Q: What does BLYP give for the Ni-Au-Sn compound Ni2AuSn2 (space group P3m1) (at 9 GPa)?
A: The atomic volume is 17.5 Å³/atom.

Task: estimate the EAM (force field) result for the Pt-Au compound PtAu3 (space group P-6m2).
Answer: atomic volume 16.6 Å³/atom

Task: estimate the SevenNet-0 (machine-learned potential) result for the Nb-Ru-Al compound NbRu4Al3 (space group Pmmm).
Answer: atomic volume 14.2 Å³/atom

Q: What does OFR2 give for MnO (manganese(II) oxide) (space group P4_2/mmc) (remark: not the ground state)?
A: The atomic volume is 11.1 Å³/atom.
In the lab, MnO (Fm-3m) shows a volume of 10.97 Å³/atom (diffraction).

Q: What does HSEsol give for Fe2Al (space group P-3m1)?
A: The atomic volume is 12.4 Å³/atom.

Q: What does SOGGA give for the titanium zirconium tungsten carbide Ti2Zr3WC3 (space group P3m1)?
A: The atomic volume is 14.6 Å³/atom.

Task: estimate the PET-MAD-S 1.6+D3(BJ) (machine-learned potential) result for MgAl2S4 (space group P-42m).
Answer: atomic volume 21.4 Å³/atom
In the lab, MgAl2S4 (Pnma) shows a volume of 19.10 Å³/atom (diffraction).

Task: estimate the r²SCAN result for β-lutetium pyrosilicate (-3% biaxial strain in the (100) plane).
Answer: atomic volume 12.1 Å³/atom
When unstrained Lu2Si2O7 (C2/m) is measured, the volume is 12.51 Å³/atom (293 K, diffraction).

Task: estimate the PBE0-1/3 result for the cesium yttrium cadmium chloride CsYCdCl6 (space group P312).
Answer: atomic volume 35.7 Å³/atom

Q: What does PET-OMAD-S (machine-learned potential) give for the scandium indium selenide ScInSe3 (space group P2_1/m)?
A: The atomic volume is 26.7 Å³/atom.

Task: estimate the HISS result for the Nb-Mo-W compound Nb6MoW3 (space group Amm2).
Answer: atomic volume 16.8 Å³/atom

Q: What does LDA give for the cesium beryllium phosphide CsBeP (space group P-6m2)?
A: The atomic volume is 22.6 Å³/atom.

Q: What does PET-MAD-S 1.6 (machine-learned potential) give for Mg2STe (space group P-4m2)?
A: The atomic volume is 27.7 Å³/atom.

Q: What does PBEsol give for GeO7SiY2 (space group P2_1/m)?
A: The atomic volume is 13.1 Å³/atom.

Task: estimate the PBEsol result for the Mg-In compound MgIn3 (space group Fmmm).
Answer: atomic volume 23.9 Å³/atom

Q: What does vdW-DF give for antiperovskite Mg3NAs (space group Pm-3m) (at 10 GPa)?
A: The atomic volume is 14.4 Å³/atom.

Task: estimate the PET-OMat-S (machine-learned potential) result for the cadmium zinc telluride CdZn2Te3 (space group C222_1).
Answer: atomic volume 31.7 Å³/atom

Task: estimate the WC result for ZnInAsTe (space group R3m).
Answer: atomic volume 28.8 Å³/atom

Q: What does PBEsol give for CuAlS2 (space group P-4m2) (at 3 GPa)?
A: The atomic volume is 17.5 Å³/atom.
As measured, CuAlS2 (I-42d) at ambient pressure has a volume of 18.57 Å³/atom (diffraction).

Q: What does EAM (force field) give for D019 AlZr3?
A: The atomic volume is 22.3 Å³/atom.
Experimentally, AlZr3 (Pm-3m) has a volume of 21.18 Å³/atom (diffraction).

Task: estimate the r²SCAN result for O6TeTiZn (space group P312).
Answer: atomic volume 11.1 Å³/atom

Q: What does PBEsol+D3(BJ) give for the cesium indium bromide Cs2InBr5 (space group P4/mmm)?
A: The atomic volume is 37.0 Å³/atom.

Q: What does PBEsol give for In4NAs2Sb (space group R3m)?
A: The atomic volume is 26.2 Å³/atom.

Q: What does PBEsol give for Ti2HfCN2 (space group Imm2)?
A: The atomic volume is 10.3 Å³/atom.